Simulation summary

| formula | symmetry | system | method | calculated band gap [eV] | experimental value |
|---|---|---|---|---|---|
| AgIrCo₂ | #123 | - | MS2 | 0.00 | - |
| CuInO₂ (copper indium oxide) | #156 | - | HSE06 | 0.00 | - |
| GeSi₄C₇ | #174 | +0.75% [11-20]/[1-100] shear strain | HSE06@PBE | 0.78 | - |
| ordered Ga₀.₅Al₀.₅N | #156 | P3m1-type order, 33% pairs of dissimilar atoms | PBE0@PBE | 4.56 | - |
| ramsdellite manganese(IV) oxide | #62 | - | LDA | 0.43 | MnO2 (β, P42/mnm): band gap 0.26 eV |
| Cu5Zn | P-3m1 | - | PBE | 0.00 | - |
| ordered RbMg₀.₅Zn₀.₅F₃ | #123 | - | HSE06@PBE | 7.11 | - |
| SnO2 | P213 | - | HSE06@PBE | 3.84 | SnO2 (P42/mnm): band gap 3.6 eV (300 K, optical) |